Calculated properties

1. Sr3TiO5 (I4/mcm), sodium replacing strontium (10-fold site), site fraction 1/12: DFT-HSE06 calculated largest energy gap near the Fermi level 4.663 eV, calculated HOMO-LUMO gap 0.000 eV, net spin magnetization integrated over the cell 1 μ_B, maximum local spin moment 0.260 μ_B
2. Cu2ZnI4 (P-42m), neutral antisite copper on the zinc sublattice, supercell size: 28 atoms: DFT-HSE06 calculated largest energy gap near the Fermi level 2.714 eV, calculated HOMO-LUMO gap 0.000 eV [measured: Cu2ZnI4 (I-42m): band gap 3.1 eV (film, optical absorption)]
3. LiInSe2 (lithium selenoindate) (I4_1/amd), tellurium replacing selenium, site fraction 1/16: GW (G0W0 from r2SCAN) calculated largest energy gap near the Fermi level 0.988 eV, calculated HOMO-LUMO gap 0.988 eV [measured: undoped LiInSe2 (Pna21): band gap 2.83 eV (298 K)]
4. EuCl2 (europous chloride) (Pnma), neutral europium monovacancy, supercell size: 24 atoms: DFT-HSE06 calculated largest energy gap near the Fermi level 3.470 eV, calculated HOMO-LUMO gap 0.085 eV, net spin magnetization integrated over the cell 47 μ_B, maximum local spin moment 6.729 μ_B
5. BaMgAsH (P4/nmm): r2SCAN+D3(BJ) calculated largest energy gap near the Fermi level 1.730 eV, calculated HOMO-LUMO gap 1.730 eV
6. pyrite-type plumbic oxide: HISS calculated largest energy gap near the Fermi level 0.819 eV, calculated HOMO-LUMO gap 0.819 eV [measured: PbO2 (β, P42/mnm): optical gap 1.7 eV]
7. 2H delafossite copper(I) gallium oxide, neutral antisite gallium on the copper sublattice, supercell size: 32 atoms: DFT-HSE06 calculated largest energy gap near the Fermi level 1.455 eV, calculated HOMO-LUMO gap 1.455 eV [measured: undoped CuGaO2 (delafossite): optical gap 3.6 eV (direct absorption edge)]
8. Al3B4N7 (R3m), carbon replacing nitrogen (site 2 of 7), dopant: C, 4.76%: DFT-r2SCAN calculated largest energy gap near the Fermi level 2.590 eV, calculated HOMO-LUMO gap 0.408 eV
9. Hf5ZrN4O6 (Cm): optB86b-vdW calculated largest energy gap near the Fermi level 3.051 eV, calculated HOMO-LUMO gap 3.051 eV
10. delafossite AgInO2 (R-3m), Re substituting for Ag, 1 in 7: DFT-HSE06 calculated largest energy gap near the Fermi level 0.230 eV, calculated HOMO-LUMO gap 0.230 eV, net spin magnetization integrated over the cell 4 μ_B [measured: undoped AgInO2 (R-3m): optical gap 1.9 eV (optical onset)]
11. alpha-SnS (Pnma): DFT-HSE06 calculated largest energy gap near the Fermi level 1.350 eV, calculated HOMO-LUMO gap 1.350 eV [measured: band gap 1.1 eV (orthorhombic, approximate)]
12. Mg3CdZn2S6 (R3m), neutral zinc monovacancy (site 1 of 2), supercell size: 48 atoms: DFT (LDA) (remark: doubtful: the moment doesn't fit the electron count, so bands are partly filled on this k-mesh) calculated largest energy gap near the Fermi level 1.732 eV, calculated HOMO-LUMO gap 0.000 eV
13. HInO2 (P2_13): GAM calculated largest energy gap near the Fermi level 1.552 eV, calculated HOMO-LUMO gap 1.552 eV [measured: HInO2 (Pmn21): optical gap 3.7 eV (at an unstated temperature, by diffuse reflectance, on a powder)]
14. Ca2SnO4 (dicalcium stannate) (Pbam), manganese replacing calcium, site fraction 1/8: mTASK calculated largest energy gap near the Fermi level 3.540 eV, calculated HOMO-LUMO gap 3.540 eV [measured: undoped Ca2SnO4 (Pbam): band gap 5.05 eV]
15. YSiTe3 (P-31m), chlorine replacing tellurium, site fraction 1/18: DFT (LDA) calculated largest energy gap near the Fermi level 0.686 eV, calculated HOMO-LUMO gap 0.000 eV
16. Hg2Zn4S5Se (P3m1), indium replacing mercury (site 1 of 2), site fraction 1/6: DFT (LDA) calculated largest energy gap near the Fermi level 0.300 eV, calculated HOMO-LUMO gap 0.000 eV